crystal  space group  case  experiment  functional  remark  result
Na2TaNbO6  R-3  -  -  MACE-MPA-0 (machine-learned potential)  -  Voigt–Reuss–Hill shear modulus 52.67 GPa; Hill Young's modulus E_H 139.7 GPa; elastic modulus C11 252.2 GPa; elastic modulus C12 67.97 GPa; elastic modulus C13 81.46 GPa; elastic modulus C33 236.2 GPa
HfZr3Se8  P1  -  -  PBEsol  -  formation energy -1.26 eV per atom
Mg2CdSn5O8  Pm  pressurized to 2 GPa  -  r²SCAN+D3(BJ)  -  longest Cd–X distance (X = first-shell neighbor) 2.276 Å; ΔV/V -4.724 %
ScN  P63/mmc  -  ScN (Fm-3m): volume 11.39 Å³/atom (diffraction)  rev-vdW-DF2  -  average volume per atom 11.7 Å³/atom
ScGeSbTe4  Cccm  -  -  PBE  -  crystal density 5.720 g/cm^3; mean distance to the closest neighbouring atom 2.970 Å; unit-cell parameter a 8.586 Å; lattice parameter b 11.93 Å; length of lattice vector c 8.496 Å
CdZrO2Br2  P4mm  fixed PbZrO2Br2 cell  -  PBE+rVV10L  -  m_e* 0.46 m0
Sr2ZrSnO6  Amm2  -  -  RPBE  doubtful: it includes the strain energy of another functional's geometry  formation energy -2.63 eV per atom
WMo3  Pmma  +3.6% [001] uniaxial strain  -  PBEsol  -  unit-cell parameter a 3.119 Å; lattice parameter b 4.370 Å; length of lattice vector c 9.191 Å; crystal density 12.50 g/cm^3; mean distance to the closest neighbouring atom 2.685 Å; shortest W nearest-neighbour distance 2.685 Å